Task: estimate the HISS result for trigonal BaScCu2Si2 in P-3m1, no. 164.
Answer: computed Eg 0.00 eV

In the lab, unstrained Sr2InTaO6 (P21/c) shows a band gap of 3.84 eV (powder, diffuse reflectance).
Q: What does GW (G₀W₀@r2SCAN) give for cubic Sr2InTaO6 in Fm-3m, no. 225 (at the lattice parameters of Sr2FeTaO6)?
A: The computed Eg is 6.66 eV.

Q: What does WC give for Sr2SSe in R-3m?
A: The computed Eg is 2.19 eV.

Q: What does PBEsol give for orthorhombic IrGaO4 in Cmmm, no. 65?
A: The computed Eg is 0.00 eV.

Q: What does N12 give for cubic Eu2FeH6 in Fm-3m, no. 225 (ε_biax = -0.5% in the (001) plane)?
A: The computed Eg is 0.00 eV.

When Al0.6Ga0.4N (alloy, wurtzite, P63mc) is measured, the band gap is 4.72 eV (film, 295 K, optical transmission).
Task: estimate the r2SCAN result for orthorhombic Ga2Al3N5 in Imm2, no. 44 (P = 10 GPa).
Answer: computed Eg 3.84 eV

As measured, AgNCO (Cmcm) has an optical gap of 4.0 eV (optical).
Q: What does HSE06+D3(BJ) give for orthorhombic AgNCO in Cmcm, no. 63?
A: The computed Eg is 3.48 eV.

Q: What does GLLB-SC give for tetragonal CdGeN2 in I-42d, no. 122 (+1.6% biaxial strain in (001), no Poisson relaxation)?
A: The computed Eg is 1.47 eV.

Q: What does PBEsol give for tetragonal Pd2Ni4ZnCd5 in I4/mmm, no. 139 (P = 3 GPa)?
A: The computed Eg is 0.00 eV.

Q: What does HSE06 give for tetragonal Cd2GeSe4 in I-42m, no. 121 (+2.4% biaxial strain in (001), no Poisson relaxation)?
A: The computed Eg is 2.16 eV.

Q: What does HISS give for tetragonal TaNi6Sn in P4/mmm, no. 123?
A: The computed Eg is 0.00 eV.

In experiments on Ga3P2Sb (alloy, F-43m), the band gap is 1.7 eV (film, spectroscopic ellipsometry).
Task: estimate the HSE06 result for monoclinic Ga3P2Sb in Cm, no. 8 (at the lattice parameters of Ga3As2Sb).
Answer: computed Eg 0.30 eV

Task: estimate the PBEsol+DMFT result for orthorhombic Ba2CuO3 in Immm, no. 71 (ε_biax = +1.5% in the (001) plane).
Answer: computed Eg 0.00 eV

Task: estimate the HSE06 result for trigonal GaBNSb in P3m1, no. 156.
Answer: computed Eg 0.00 eV

Task: estimate the r2SCAN+SOC result for orthorhombic La2CuSi in Pmmm, no. 47.
Answer: computed Eg 0.00 eV

Task: estimate the HSE06 result for CoPdGe4 in R-3m (-1% biaxial strain in the (0001) plane).
Answer: computed Eg 0.00 eV